Simulation summary

Compound  Space group  Case  experiment  Functional  Remark  Result
Ca2SnF8  C2/m  +2.25% shear strain between [010] and [001]  -  PBEsol  -  strain energy Es 0.335 meV per atom; τ_shear 0.345 GPa
Mn2FeSi3  Cmmm  -  -  PBEsol  -  net magnetic moment μ 0.8 μ_B/atom
CsK₃Cl₄  Cmmm  biaxially strained by +4.5% in the (010) plane  -  PET-OMAD-S (machine-learned potential)  -  volume 36 Å^3/atom
ScVO₄  P2/c  -  -  PET-MAD-S 1.6+D3(BJ) (machine-learned potential)  -  lowest ω_opt(Γ) (< 0 if imaginary) 96.67 1/cm
SnCd₃Te₄  I-42m  -  -  PET-OMAD-S (machine-learned potential)  -  lowest ω_opt(Γ) (< 0 if imaginary) 11.10 1/cm
YInO3  Pnma  +1.5% biaxial strain in the (001) plane  unstrained YInO3 (P63cm): band gap = 3.8 eV (powder, diffuse reflectance edge)  DSH+SOC  -  theoretical band gap Eg 5.3 eV
Al₂BAs₃  Imm2  biaxially strained by +1% in the (100) plane  -  PBEsol+D3  -  strain energy Es 2.476 meV per atom; direction-averaged in-plane stress σip (positive for tension) 2.114 GPa
LaAuZnP₂  P3m1  fixed LaAuZnAs₂ cell  -  PBEsol  without LO-TO splitting  top zone-centre optical mode 249 1/cm
Ba₃HfSn₂O₉  P-3m1  -  -  PET-MAD-S 1.6 (machine-learned potential)  -  lowest ω_opt(Γ) (< 0 if imaginary) 101.0 1/cm; orientation-averaged phonon thermal conductivity at room temperature 8.284 W m-1 K-1; lattice contribution to the thermal conductivity normal to the c axis at room temperature 8.278 W m-1 K-1; lattice thermal conductivity parallel to c (300 K) 8.297 W m-1 K-1; orientation-averaged phonon thermal conductivity at room temperature for isotopically pure material 8.346 W m-1 K-1
B6PAs3Sb2  P3m1  -  -  PBEsol  -  S-wave velocity of the polycrystalline material 4.612 km s⁻¹; Debye temperature from elastic wave velocities 617.9 K
MoNiAl₂  Fm-3m  -  -  HSE06  -  theoretical band gap Eg 0.0 eV
CaMg₂Pt₃  P4/mmm  fixed CaMg₂Au₃ cell  -  rMS-RPBEl  -  mean density of states in a window of roughly ±0.2 eV centred on EF 0.431 states/eV per atom